Simulation summary

Formula	Space group	System	Theory	Remark	Result	experiment
HfTiN2	P4/mmm	-	DFT (LDA)	-	density of states within about 0.2 eV of the Fermi energy 0.382 states/eV per atom; mean Fermi velocity ⟨vF⟩ 7.793 10⁵ m/s	-
monoclinic Cd2 Hg1 Se4 Zn1	Cm, monoclinic	(001) in-plane biaxial strain of -1%	Stillinger-Weber (force field)	-	average volume per atom 26 Å³/atom	-
rhombohedral In3 O6 Sc1	R3, rhombohedral	(0001) in-plane biaxial strain of -0.75%	DFT-PBE	-	E_strained − E_unstrained 1.407 meV atom⁻¹; average in-plane stress (tensile positive) -2.272 GPa	-
monoclinic Cr1 K1 La1 O3	C2, monoclinic	-	DFT-HSE06	-	calculated energy band gap 2.3 eV	-
trigonal Cd2 Mg1 O4 Sn1	P3m1, trigonal	-	DFT (LDA)	doubtful: it includes the strain energy of another functional's geometry	enthalpy of formation -1.6 eV atom⁻¹	-
hexagonal C1 Ta1	P6_3/mmc, hexagonal	initialized in the wurtzite phase	DFT-r2SCAN	-	average volume per atom 13 Å³/atom	C1 Ta1 (Fm-3m): volume 11.04 Å³/atom (diffraction)
tetragonal Cd1 Li1 O4 P1	I-4, tetragonal	(110) in-plane biaxial strain of -0.8%	MACE-MPA-0 (machine-learned potential)	-	average volume per atom 14 Å³/atom	unstrained Cd1 Li1 O4 P1 (Pna21): volume 11.54 Å³/atom (diffraction)
cubic Pd1 Si1	P2_13, cubic	-	DFT-PBE	-	enthalpy of formation -0.4 eV atom⁻¹	Pd1 Si1 (Pnma): formation enthalpy -57.8 kJ/mol
triclinic Ge3 N4 O2 Si1	P1, triclinic	+1.6% [010] uniaxial strain, lateral dimensions fixed	PBE+D3(BJ)	-	calculated energy band gap 2.9 eV	-
monoclinic Hf1 Mo2 S8 Ti1	C2/m, monoclinic	-	PET-MAD-S 1.6 (machine-learned potential)	-	bulk modulus B 52 GPa	-
NbSiCSn	Pmm2	-	vdW-DF-cx	-	average volume per atom 17 Å³/atom	-
rhombohedral ordered Ge1.5Si1.5N4	R3, rhombohedral	-	DFT-PBE	doubtful: it includes the strain energy of another functional's geometry	enthalpy of formation -0.4 eV atom⁻¹	-
orthorhombic Al3 As2 Ga3 P4	Pmm2, orthorhombic	uniaxially strained by -1% along [010]	HSE06@PBE	-	calculated minimum vertical band gap 2.239 eV	-
monoclinic Ag3 Co2 Cu1	P2/m, monoclinic	under +0.75% shear between [100] and [010]	DFT-PBEsol	-	density of states within about 0.2 eV of the Fermi energy 0.919 states/eV per atom; DOS spin polarization near EF -67.21 %; largest atomic spin magnetic moment 1.720 Bohr magnetons; E_strained − E_unstrained 0.134 meV atom⁻¹; τ_shear 0.415 GPa	-
rhombohedral C1 O1 V2	R-3m, rhombohedral	-	DFT-PBEsol	-	enthalpy of formation -1.3 eV atom⁻¹	-
antifluorite Na2O	-	-	PET-OMAD-S (machine-learned potential)	-	bulk modulus B 49 GPa	bulk modulus 55.6 GPa (synchrotron powder X-ray diffraction in a diamond anvil cell)